How well do first-principles methods describe PdUSe3 (Pnma)?

Volume: calculated: r2SCAN 22.67 Å³/atom | measured: 22.22 Å³/atom (diffraction)